r²SCAN+rVV10 run on KRh4As12 [#204] finished: E_f = -0.53 eV/atom
HSE06 hybrid DFT run on Ba7La16Cu4CoPt4O40 [#1] finished: E_f = -2.66 eV/atom
optB86b-vdW run on ScTeSe4 [#12] finished: E_f = -0.64 eV/atom
r2SCAN meta-GGA run on BiCuOSe [#129] finished: E_f = -0.72 eV/atom
rev-vdW-DF2 run on ScAsTe [#62] finished: E_f = -1.03 eV/atom
r2SCAN meta-GGA run on Sr3Al2O6 [R-3c] finished: E_f = -3.19 eV/atom [measured: Sr3Al2O6 (Pa-3): formation enthalpy = -3544.7 kJ/mol (298 K)]
r2SCAN meta-GGA run on LiPd6As [P4/mmm] finished: E_f = -0.22 eV/atom
r2SCAN meta-GGA run on Zr4CN [#74] finished: E_f = -1.03 eV/atom
HSE06 hybrid DFT run on orthorhombic SrPbO3 finished: E_f = -1.71 eV/atom [measured: formation enthalpy = -949.4 kJ/mol (powder, 298.15 K, isoperibol solution calorimetry in 6M HCl)]
r2SCAN meta-GGA run on Nd2Ir2O7 [Fd-3m], no spin finished: E_f = -2.19 eV/atom
r2SCAN meta-GGA run on Ca2WO5 [#14] finished: E_f = -2.95 eV/atom
r2SCAN meta-GGA run on Fe4Al3Si [#166], spin-restricted finished: E_f = -0.16 eV/atom
r²SCAN+rVV10 run on CdAlSbTe [#29] finished: E_f = -0.37 eV/atom
r2SCAN meta-GGA run on Sr3Al3Si2 [#63] finished: E_f = -0.40 eV/atom
r²SCAN0 run on Ca16HfZr15O48 [#2] finished: E_f = -3.65 eV/atom
HSE06 hybrid DFT run on CaSnO3 [R-3] finished: E_f = -2.30 eV/atom
r2SCAN meta-GGA run on AuCr7N16 [#38] finished: E_f = -0.01 eV/atom
HSE06 hybrid DFT run on HfV2O6 [C2/m] finished: E_f = -2.93 eV/atom
r2SCAN meta-GGA run on SrAuO2 [#12] finished: E_f = -1.69 eV/atom
r²SCAN+rVV10 run on CaCrTeO6 [#149] finished: E_f = -2.10 eV/atom
r2SCAN meta-GGA run on LaVN3 [#1] finished: E_f = -1.25 eV/atom
r2SCAN meta-GGA run on YCu4In [#216] finished: E_f = -0.30 eV/atom
r²SCAN+rVV10 run on As2TeSe2 [C2/m] finished: E_f = -0.09 eV/atom
r2SCAN meta-GGA run on Mn2Pd6B [P4/mmm] finished: E_f = -0.39 eV/atom